Computed values

Pt3Zn3Sn4 (Im-3m); DFT (r2SCAN); atomic volume: 19.8 Å3/atom
Fe7NiN2 (Fm-3m); DFT (r2SCAN); atomic volume: 10.8 Å3/atom
CsNa₄Au (I4/mcm, #140); DFT (r2SCAN); atomic volume: 43.4 Å3/atom
Ti9N (P63/mcm); DFT (r2SCAN); atomic volume: 15.9 Å3/atom
Na₂S₄O₆·2H₂O (C2, #5); r2SCAN+rVV10; atomic volume: 12.8 Å3/atom
NbB₃ (R-3m, #166); DFT (r2SCAN); atomic volume: 9.9 Å3/atom
Ti2RuAu2 (I4/mmm), no spin; DFT (r2SCAN); atomic volume: 15.9 Å3/atom
CaCu5-type LaCo₅; DFT (PBE); atomic volume: 14.5 Å3/atom; vs observed: volume = 14.96 Å³/atom (diffraction)
KIn₂NbS₄ (I-42m, #121); DFT (r2SCAN); atomic volume: 28.0 Å3/atom
La₂CoOs₃B₄ (C2, #5); DFT (r2SCAN); atomic volume: 14.8 Å3/atom
TiOsP (Pnma, #62); DFT (r2SCAN); atomic volume: 13.9 Å3/atom
LaPtO3 (P21/c); DFT (r2SCAN); atomic volume: 13.6 Å3/atom
LiYP₂Se₆ (P-31c, #163); r2SCAN+D4; atomic volume: 25.5 Å3/atom
LiFe₄As₄ (P4mm, #99); DFT (r2SCAN); atomic volume: 19.8 Å3/atom
Li2CrV3O8 (C2/m); r2SCAN+U; atomic volume: 10.1 Å3/atom
RbNa₅Bi₂ (P3m1, #156); r2SCAN+rVV10; atomic volume: 34.0 Å3/atom
PdScO₂ (P6₃/mmc, #194); DFT (r2SCAN); atomic volume: 13.1 Å3/atom
KFe₅CrS₇ (Cm, #8); DFT (r2SCAN); atomic volume: 19.4 Å3/atom
Mn2Rh3Ge (P-3m1); DFT (r2SCAN); atomic volume: 13.8 Å3/atom
Cs3Co2O5 (P1); r2SCAN+U; atomic volume: 19.9 Å3/atom
NaCa₂Al₆ (I4₁/amd, #141); DFT (r2SCAN); atomic volume: 21.0 Å3/atom
HfMoI₂Br₅ (Pc, #7); r2SCAN+U+rVV10; atomic volume: 36.5 Å3/atom
YHfPt₂ (Pmmn, #59); DFT (r2SCAN); atomic volume: 20.4 Å3/atom
RbCuCd3S4 (I-4m2); DFT (r2SCAN); atomic volume: 25.1 Å3/atom